alpha-quartz SiO2 (space group P3221), -3.6% uniaxial deformation along [0001], cell otherwise fixed; GGA-PBE; calculated minimum direct energy gap: 6.042 eV [expt.: unstrained SiO2 (P42/mnm): optical gap 8.75 eV (single crystal, 290 K, optical absorption threshold)]
Bi4S3Te3, sheet, +3% uniaxial strain in its plane, at right angles to a shortest lattice vector, other dimensions held; LDA; hole effective mass (harmonic mean over directions): 0.566 m0
delta-HfN; r²SCAN; density of electronic states g(E) within roughly 0.2 eV on either side of the Fermi level: 0.295 states/eV per atom; average Fermi velocity: 11.21 10⁵ m/s
RbKH4N2 (space group Pm); GGA-PBEsol; calculated minimum direct energy gap: 2.271 eV
orthorhombic SnSi7 (space group Amm2), cell parameters taken from GeSi7; GGA-PBE (remark: doubtful: the gap is so narrow that the bands may be crossed or inverted); calculated minimum direct energy gap: 0.222 eV
trigonal Ga6N5P (space group P3m1), under biaxial strain of +3% in the (0001) plane, other dimensions fixed; r²SCAN; density of electronic states g(E) within roughly 0.4 eV on either side of the Fermi level: 0.036 states/eV per atom
Pb2HgH6 (space group I4/mmm); GGA-PBEsol; density: 9.542 g cm⁻³; mean NN distance: 2.095 Å; lattice parameter a: 4.208 Å; c: 12.21 Å; d_avg (H site to first-shell neighbours): 2.332 Å
orthorhombic WSnS4 (space group Pmma), -0.5% strain applied along the [010] axis; r2SCAN+rVV10 (remark: doubtful: it relaxed to a cell whose proportions differ from the given one's by over 8%); volume: 21.1 Å^3/atom
zinc-blende ZnSe (space group F-43m), under biaxial strain of -1% in the (001) plane; PET-OMat-S (machine-learned potential); volume: 23.4 Å^3/atom [expt.: unstrained ZnSe (F-43m): volume 22.55 Å³/atom (diffraction)]
rhombohedral Ge5Si9 (space group R3m), under biaxial strain of -1% in the (10-10) plane; PET-MAD-S 1.6 (machine-learned potential); volume: 20.7 Å^3/atom
monoclinic SnCSi2O8 (space group C2), under biaxial strain of +3% in the (010) plane, other dimensions fixed; GGA-PBE; electron effective mass: 0.73 m0
cubic SrTiO3 (space group Pm-3m), -1% uniaxial strain along [001]; HSE; calculated E_gap: 3.27 eV [expt.: unstrained SrTiO3 (Pm-3m): band gap 3.2 eV (298 K)]
trigonal Sn2S3Se (space group P3m1), cell parameters taken from W2S3Se; PBE+D3(BJ); mean NN distance: 2.590 Å
orthorhombic In4AlP5 (space group Imm2), at 6 GPa; GGA-PBE; volume: 23.2 Å^3/atom
orthorhombic ScNbSn4 (space group F222); revPBE; density of electronic states g(E) within roughly 0.2 eV on either side of the Fermi level: 0.459 states/eV per atom
monoclinic Ta3NbN4O4 (space group Cm); GGA-PBEsol; electron effective mass: 1.20 m0
GaAl6NAs6 (space group Cm); GFN1-xTB (tight binding); shear modulus (VRH average): 29.47 GPa; Hill Young's modulus EH: 76.99 GPa; Poisson's ratio (Hill): 0.306; longitudinal acoustic velocity (polycrystalline average): 5.074 km s⁻¹; isotropic aggregate VS: 2.683 km s⁻¹; θD from the mean sound velocity: 328.2 K
orthorhombic CrSBr (space group Pmmn), -1.6% strain applied along the [001] axis; rev-vdW-DF2; highest spin moment of any atom: 2.885 Bohr magnetons; strain-induced change in total energy: 0.528 meV per atom; uniaxial stress (tension positive): -0.365 GPa [expt.: CrSBr (Pmmn): ordered moment 3.09 μB (for Cr, at 1.8 K, by neutron diffraction, on a powder)]
monoclinic W2Se3S (space group Cm), under biaxial strain of -3% in the (100) plane; PBE+D3(BJ); hole effective mass (harmonic mean over directions): 1.006 m0; strain-induced change in total energy: 28.59 meV per atom; mean biaxial stress (tension positive): -8.226 GPa
monoclinic Pb3HgS3Se (space group Pm); GGA-PBEsol; formation energy: -0.33 eV per atom
InGaSSe (space group R3m), +0.8% biaxial strain in the (0001) plane; LDA (VWN); calculated minimum direct energy gap: 0.413 eV
monoclinic In8N7As (space group Cm); r²SCAN (remark: doubtful: the k-mesh, or the interpolation on it, may be too coarse); volume: 16.9 Å^3/atom
Li2GeS3 (space group Cmc21); r²SCAN; electron effective mass: 0.73 m0
anatase-type ZrO2 (space group I41/amd); HSE; calculated E_gap: 5.52 eV [expt.: ZrO2 (phase not stated): band gap 5.8 eV (gate oxide)]
tetragonal RuIr (space group P4/mmm); GGA-PBE; formation energy: -0.02 eV per atom
trigonal FePtNi (space group P3m1); GGA-PBEsol; lattice parameter a: 2.640 Å; c: 6.247 Å; density: 13.63 g cm⁻³; mean NN distance: 2.510 Å; shortest bond length from Ni to its first coordination sphere: 2.446 Å; maximum first-shell Ni–neighbour separation r_max: 2.660 Å
cubic FePd (space group Pm-3m); GGA-PBEsol (remark: not the ground state); magnetization M: 1.70 μ_B/atom [expt.: FePd (alloy, Fm-3m): saturation moment per atom 1.685 μB (magnetic induction)]
hexagonal CaCdPb (space group P-62m); GGA-PBEsol; lattice parameter a: 7.692 Å; c: 4.742 Å; density: 7.374 g cm⁻³; mean NN distance: 3.074 Å
Si2CSn (space group R3m), at 8 GPa; rev-vdW-DF2; volume: 15.5 Å^3/atom
trigonal Cr2PtSe2Te4 (space group P3m1), under biaxial strain of +1.5% in the (0001) plane; rev-vdW-DF2; lattice parameter a: 3.905 Å; c: 16.42 Å; density: 7.408 g cm⁻³; mean NN distance: 2.635 Å; shortest bond length from Te to its first coordination sphere: 2.679 Å; maximum first-shell Te–neighbour separation r_max: 2.735 Å
rhombohedral LiNaClBr (space group R3m), under biaxial strain of +1.5% in the (0001) plane; GGA-PBE; ε⊥ (normal to the (0001) plane): -0.942 %
wurtzite CdS (space group P63mc), -2.4% uniaxial strain along [11-20]; WC; strain-induced change in total energy: 2.153 meV per atom; uniaxial stress (tension positive): -1.164 GPa